First-principles data

Si substituting for N in Al2GaBNP3 (space group Amm2) (1 in 4) was studied in PBEsol, where its calculated energy gap between occupied and unoccupied states equals 0.000 eV.

A neutral oxygen-site vacancy (4-fold site) in ordered In₀.₅Al₁.₅O₃ (space group R3, rhombohedral) (40-atom host supercell) was studied in RPBE+D3, where its calculated widest DOS gap near the Fermi level EF equals 2.625 eV and its calculated energy gap between occupied and unoccupied states equals 2.625 eV.

A (101) slab of Hf₂Si (space group I4/mcm, tetragonal) (d_slab = 10.0 Å) was studied in PBE (remark: doubtful: it includes the strain energy of another functional's geometry), where its γ_surf equals 2.15 J/m2.

Within HSEsol, InGaS3 (space group R3c) is found to have a calculated Eg of 1.29 eV. In experiments on InGaS3 (P61), the band gap is 2.73 eV (imaging spectroscopic ellipsometry).

ordered AuZn₀.₂₅Cd₀.₇₅ (space group R-3m, rhombohedral) was studied in PBE, where its calculated Eg equals 0.00 eV.

Within HSE06@PBE, Zn₂MgS₃ (space group Cc, monoclinic) is found to have a calculated Eg of 3.88 eV.

Within r2SCAN+D3(BJ), an ultrathin sheet of ordered ZrS₀.₅Se₁.₅ (space group Cm, monoclinic) (3-layer) is found to have a cleavage energy Ecl of 0.35 J/m2.

Within PBEsol, Pb₃BiK₂ (space group R-3m, rhombohedral) (remark: doubtful: the k-mesh, or the interpolation on it, may be too coarse) is found to have a ΔEf of -0.25 eV per atom.

Within PBE, SnSi3CGe3 (space group R3m) is found to have a unit-cell parameter a of 3.873 Å and a c of 38.06 Å.

A (11-20) slab of MoVN₂ (space group P-6m2, hexagonal) (d_slab = 6.9 Å) was studied in r2SCAN, where its workfunction equals 3.83 eV.

A neutral molybdenum-site vacancy in ordered W₀.₅Mo₀.₅S₂ (space group P-6m2, hexagonal) (24-site supercell, all Δμ = 0 relative to the elemental phases) was studied in MACE-MPA-0+D3(BJ) (machine-learned potential), where its defect formation enthalpy ΔHf equals 5.57 eV.

Within PBE, a (11-20) slab of CdGePAs (space group R3m, rhombohedral) (d_slab = 8.2 Å) is found to have an electron affinity χ of 4.59 eV.